- orthorhombic GeO₆Si₂ in C222, uniaxially strained by +1.5% along [010]: PET-OMAD-S (machine-learned potential) atomic volume 14.7 Å³/atom
- tetragonal sodium bismuth titanate in P4mm: DFT-LDA atomic volume 11.7 Å³/atom
- YPtAl in P-62m: r2SCAN meta-GGA atomic volume 19.6 Å³/atom
- CuInSn2O6 in Pmm2, -1.2% uniaxial strain along [001]: DFT (PBEsol) atomic volume 13.7 Å³/atom
- gamma-InSe in R3m, -3% uniaxial strain along [0001]: DFT-LDA atomic volume 27.1 Å³/atom
- hexagonal Mo₃NaO₉ in P6/mmm: DFT (PBE) atomic volume 14.1 Å³/atom
- cubic Ba₂HfO₆Ti in Fm3̄m: r2SCAN meta-GGA (remark: doubtful: the cells may differ in a second way, such as a distortion that only some of them made, so their differences needn't come from the stated change) atomic volume 13.6 Å³/atom
- orthorhombic HgSe₂Te₂Zn₃ in Pmm2, ε_biax = -0.5% in the (001) plane: PET-OMat-S (machine-learned potential) atomic volume 28.1 Å³/atom
- Sr2PbHfO6 in Fm-3m: r2SCAN meta-GGA atomic volume 14.5 Å³/atom
- monoclinic CdO₂Sn in P2₁/m, at 9 GPa: PBE+D3(BJ) atomic volume 15.2 Å³/atom
- Al2SeS in Pmn21, +1.6% uniaxial strain along [100]: DFT (PBE) atomic volume 25.6 Å³/atom
- cubic HgLu₂S₄ in Fd3̄m: DFT (PBEsol) atomic volume 23.6 Å³/atom
- trigonal OS₃Zn₄ in P3m1, ε_biax = +1% in the (0001) plane: PBE+D3(BJ) atomic volume 18.1 Å³/atom
- Ag3Sn in Fm-3m: DFT-LDA atomic volume 17.7 Å³/atom [observed: Ag3Sn (Pmmn): volume 18.49 Å³/atom (diffraction)]
- orthorhombic NbS₅Ta in Amm2: optB88-vdW atomic volume 24.9 Å³/atom
- wurtzite cadmium selenide, ε_biax = +1.5% in the (0001) plane: DFT (PBEsol) atomic volume 28.5 Å³/atom [observed: unstrained CdSe (P63mc): volume 28.05 Å³/atom (diffraction)]
- cubic KZn₂ in Fd3̄m: r2SCAN meta-GGA atomic volume 23.5 Å³/atom
- orthorhombic AlAs₄In₆Sb₃ in Imm2, ε_biax = +1% in the (001) plane: DFT-LDA atomic volume 29.6 Å³/atom
- Ca3Mn2O7 in Cmcm, -1.2% uniaxial strain along [001]: MACE-MPA-0+D3(BJ) (machine-learned potential) atomic volume 11.3 Å³/atom [observed: unstrained Ca3Mn2O7 (Cmcm): volume 11.21 Å³/atom (diffraction)]
- RuCo2PtSi8 in R3m, -3% biaxial strain in the (0001) plane: DFT (PBE) atomic volume 14.0 Å³/atom
- monoclinic AsGa₄P₂Sb in Cm, ε_biax = -2.4% in the (001) plane: GFN1-xTB (tight binding) atomic volume 23.6 Å³/atom
- RhCo in P-6m2, +2% biaxial strain in the (0001) plane: DFT (PBE) atomic volume 13.2 Å³/atom
- omega-phase titanium, ε_biax = -0.8% in the (112̄0) plane: DFT-LDA atomic volume 15.7 Å³/atom [observed: unstrained Ti (P63/mmc): volume 17.66 Å³/atom (diffraction)]
- tetragonal GeHfNi in P4/nmm: MACE-MPA-0 (machine-learned potential) atomic volume 15.8 Å³/atom